Simulation summary

r2SCAN+rVV10 gives the NiBi2 (110) surface (Pa-3) (9.2 Å film) a work function of 4.13 eV.
DFT-HSE06 predicts that a film, in (100) orientation, of RuB2 (ruthenium diboride) (about 10 Å thick, with Co for the outermost Ru) has a work function of 5.08 eV.
DFT-PBEsol gives the MnP-type tungsten monophosphide (110) surface (Pnma) (7.0 Å film) a work function of 4.67 eV.
DFT-HSE06 predicts that the (10-10) surface of YCuZn (P-62m) (6.1 Å film) has a work function of 2.92 eV.
DFT-PBEsol gives a film, in (100) orientation, of TiPdNiAu (about 8 Å thick, with Cd for the outermost Au) a work function of 4.36 eV.
DFT-r2SCAN predicts that the (010) surface of Sc3NiCu2 (Cmmm) (6.7 Å film) has a work function of 3.50 eV.
DFT-PBEsol predicts that the Hf4CuZn3 (110) surface (P4/mmm) (4.6 Å film) has a work function of 4.06 eV.
r2SCAN+SOC gives a sheet of IrNi3Se8 a work function of 5.43 eV.
DFT (LDA) gives the Ni2AgAl3 (110) surface (P4/mmm) (6.1 Å film) a work function of 4.67 eV.
DFT-PBEsol gives a film, in (11-20) orientation, of PdAgSn2 (about 10 Å thick, with Sb for the outermost Sn) a work function of 4.66 eV.
DFT-PBEsol predicts that the ZrCu2Zn (110) surface (Fm-3m) (8.7 Å film) has a work function of 3.95 eV.
MS-PBEl predicts that the LaRhP (110) surface (I41md) (7.2 Å film) has a work function of 3.24 eV.
DFT-PBEsol predicts that the SrAu2P (100) surface (I-4m2) (4.3 Å film) has a work function of 3.57 eV.
DFT (LDA) gives the Ca4Mg5Sc (110) surface (P4/mmm) (10.7 Å film) a work function of 2.24 eV.
DFT-r2SCAN gives a film, in (11-20) orientation, of PtAg3 (about 8 Å thick ({110} on the underlying cubic axes), with Au for the outermost Ag) a work function of 4.89 eV.
vdW-DF3-opt1 predicts that the SrAu3 (11-20) surface (R-3m) (4.7 Å film) has a work function of 4.90 eV.
DFT-HSE06 predicts that the BaPd4B (001) surface (Pnma) (11.9 Å film) has a work function of 2.84 eV.
DFT (LDA) predicts that the (110) surface of Sc5Ag4Al (P4/mmm) (9.6 Å film) has a work function of 3.88 eV.
DFT-HSE06 predicts that the (100) surface of Hf4CN (I41md) (11.3 Å film) has a work function of 3.57 eV.
HSE12s predicts that the (11-20) surface of NiAgAl3 (R3m) (5.7 Å film) has a work function of 4.27 eV.
r2SCAN+rVV10 gives the Hf4NiSn (101) surface (P4/mcc) (4.2 Å film) a work function of 4.10 eV.
DFT (LDA) predicts that the Mg2Sn5 (100) surface (P4/mbm) (10.4 Å film) has a work function of 4.18 eV.
DFT-r2SCAN predicts that the PuRu (110) surface (Pm-3m) (9.4 Å film) (remark: doubtful) has a work function of 3.00 eV.
MS1 predicts that the Pd4Ni (101) surface (I4/mmm) (8.1 Å film) has a work function of 4.44 eV.
vdW-DF-cx gives a nanosheet of MoReS3Te (Pmn21) (4 layers) (remark: doubtful) a work function of 4.41 eV.
HISS gives the inverse Heusler Fe2CoSi (110) surface (F-43m) (5.9 Å film) a work function of 4.66 eV.
HSE12 predicts that the Ti5CrRh4 (110) surface (P4/mmm) (4.2 Å film) has a work function of 4.11 eV.
DFT-PBEsol predicts that the HfNbCN (11-20) surface (P3m1) (7.8 Å film) has a work function of 4.00 eV.
optPBE-vdW predicts that the Mn2Ga2Sn (0001) surface (P-3m1) (9.9 Å film) (remark: doubtful) has a work function of 4.52 eV.
Measurements on PdSe2 (puckered pentagonal layered, Pbca) find a work function of 4.88 eV (film, 20 layers, Kelvin probe force microscopy). optB88-vdW predicts that the pyrite-type palladium diselenide (010) surface (15.0 Å film) has a work function of 5.03 eV.
DFT-HSE06 predicts that the (101) surface of TaPd5Al4 (P4/mmm) (8.7 Å film) (remark: doubtful: the k-mesh, or the interpolation on it, may be too coarse) has a work function of 4.22 eV.
DFT-r2SCAN predicts that the Nb5S2 (110) surface (I4/mmm) (9.5 Å film) has a work function of 4.09 eV.